First-principles data

Ag1 Ca3 S8 Y3 in R$\bar{3}$m, rhombohedral, neutral Ag on the Y site, 30-atom supercell, elemental reference states / LDA (remark: doubtful: it includes the strain energy of another functional's geometry) / defect formation enthalpy ΔH$_{f}$: 5.2 eV
Cu1 K1 Te1 in P$\bar{6}$m2, hexagonal / PBEsol (remark: without LO-TO splitting) / ω$_{max}$(Γ): 191 1/cm
Nb1 Ti2 in I4/mmm, tetragonal, (001)-oriented surface, 4.4 Å thick / HISS / mean density of states in a window of roughly ±0.2 eV centred on E$_{F}$: 1.161 states/eV per atom
ZnInAlTe4 in I-4, Zr substituting for In, 1 in 5 / PBEsol / total spin magnetic moment of the cell: 0.989 μ_B / maximum atom-resolved spin moment: 0.501 μ_B
Ta2WMn in Pmma, (100) surface, 8.9 Å film / r²SCAN / γ$_{surf}$: 3.1 J/m2
Ca2 Ir3 Ru1 Si4 in P$\bar{4}$m2, tetragonal, Pd substitutional on Ru, substitution level 1/4 / LDA / mean density of states in a window of roughly ±0.4 eV centred on E$_{F}$: 0.461 states/eV per atom
As1 Te1 Y1 in Pnma, orthorhombic, (001)-oriented surface, 8.0 Å thick / PBEsol / E$_{vac}$ − E$_{F}$: 4.8 eV
Bi1 Ti6 Zn1 in P$\bar{6}$m2, hexagonal, Pb substitutional on Bi, substitution level 1/6 / HSE06 / mean density of states in a window of roughly ±0.4 eV centred on E$_{F}$: 0.663 states/eV per atom
FeB-type TiSi in Pnma, orthorhombic, (110)-oriented surface, 9.5 Å thick / LDA / mean density of states in a window of roughly ±0.2 eV centred on E$_{F}$: 0.610 states/eV per atom
TiNb2Ga4 in I4/mmm, neutral Ga vacancy, 28-atom cell, from the pure elements / MACE-MPA-0 (machine-learned potential) / defect formation enthalpy ΔH$_{f}$: 1.8 eV
ordered LiBa$_{0.5}$Sr$_{0.5}$Bi in P$\bar{3}$m1, trigonal, (11$\bar{2}$0)-oriented surface, 7.4 Å thick / r²SCAN / valence band maximum below the vacuum level: 3.6 eV
B8 AlAs / LDA / mean density of states in a window of roughly ±0.4 eV centred on E$_{F}$: 0.224 states/eV per atom
Ge1 Hf1 in Fm$\bar{3}$m, cubic, (001)-oriented surface, 10.7 Å thick / r²SCAN / calculated E$_{gap}$: 0.0 eV [measured: bulk Ge1 Hf1 (Pnma): band gap = 0 eV (metallic, no gap)]
Al4 Ga1 Ir1 in I4$_{1}$/amd, tetragonal, (010)-oriented surface, 6.3 Å thick / PBEsol / γ$_{surf}$: 1.4 J/m2
Bi1 Cr1 S3 in P$\bar{1}$, triclinic, Sn substitutional on Bi, substitution level 1/6 / LDA (remark: doubtful: it includes the strain energy of another functional's geometry) / substitution energy: -0.5 eV
MnPtCu2 in I4/mmm, (100) surface, 5.5 Å film / PBEsol / net spin moment: 1.1 μB/atom